At the LDA level, ordered TiSi$_{0.5}$Ge$_{0.5}$ in Pmmm (remark: without LO-TO splitting) shows a highest Γ-point phonon frequency of 376 cm^-1.

According to PBE, ordered ZnSe$_{0.5}$Te$_{0.5}$ in R$\bar{3}$m has a volume per atom of 22 Å³ per atom.

According to r2SCAN+rVV10, zinc-blende BeS in F-43m has a volume per atom of 14 Å³ per atom.

At the PET-OMAD-S (machine-learned potential) level, wurtzite BN (ε$_{biax}$ = +1.5% in the (0001) plane) (remark: without LO-TO splitting) shows a highest Γ-point phonon frequency of 1099 cm^-1. Experimentally, unstrained BN (hexagonal, AA' stacking, P63/mmc) has a highest zone-centre phonon of 1366 cm⁻¹ (Raman spectroscopy).

According to r2SCAN, Pt has an electronic density of states at the Fermi level N(E$_{F}$) of 1.914 states/eV per atom, a Fermi-surface average of v$_{F}$ of 4.098 10⁵ m/s, a Voigt–Reuss–Hill shear modulus of 55.31 GPa, a modulus of elasticity (Hill average) of 155.4 GPa, a C11 of 332.1 GPa and a C12 of 242.3 GPa. Experimentally, it has a shear modulus of 61 GPa (polycrystal, 291 K, pure, cast), a Young's modulus of 170 GPa (polycrystal, wire), a C11 of 347 GPa (fcc) and a C12 of 251 GPa (fcc).

At the PBE level, Pd$_{3}$Mg in Pm$\bar{3}$m (constrained to the MgAg$_{3}$ lattice) shows an average distance from each atom to its closest neighbor of 2.942 Å and an avg. NN distance at the Pd site (12 neighbors) of 2.942 Å.

According to PBE0@PBE, WTeMoO$_{9}$ in P3m1 has a calculated energy gap of 3.7 eV.

According to PET-OMat-S (machine-learned potential), Ga$_{2}$Mn$_{3}$Lu$_{3}$Si in P$\bar{6}$ (ε$_{biax}$ = -3% in the (0001) plane) has an energy difference ΔE with respect to the unstrained lattice of 9.595 meV/atom and an average in-plane stress (tensile positive) of -2.735 GPa.

According to PBEsol, Fe4O3F5 in Cmcm (remark: not the ground state) has a near-Fermi-level density of states (DOS, window half-width ≈ 0.4 eV) of 0.646 states/eV per atom, a spin polarisation in the vicinity of the Fermi level of -62.39 % and a largest local magnetic moment (spin contribution) of 3.489 Bohr magnetons.

At the PBE+D3(BJ) level, ordered Mo$_{0.75}$W$_{0.25}$S$_{1.25}$Se$_{0.75}$ in P3m1 (ε$_{biax}$ = +0.8% in the (0001) plane) shows an a-axis length of 3.221 Å, a c lattice constant of 24.58 Å, a volumetric mass density of 6.532 g/cm³, an average distance from each atom to its closest neighbor of 2.440 Å, a shortest bond length from Mo to its first coordination sphere of 2.406 Å and a longest center-to-vertex distance in the Mo coordination polyhedron of 2.526 Å.

According to PBE+D3(BJ), CdSnO3 in R32 has a softest optical mode frequency at q = 0 (negative if unstable) of 86.87 cm^-1.

At the r2SCAN level, Tl$_{5}$Th$_{3}$ in Cmcm (ε$_{biax}$ = +0.5% in the (001) plane) shows a near-Fermi-level density of states (DOS, window half-width ≈ 0.4 eV) of 0.553 states/eV per atom, an energy difference ΔE with respect to the unstrained lattice of 0.531 meV/atom and an average in-plane stress (tensile positive) of 0.620 GPa.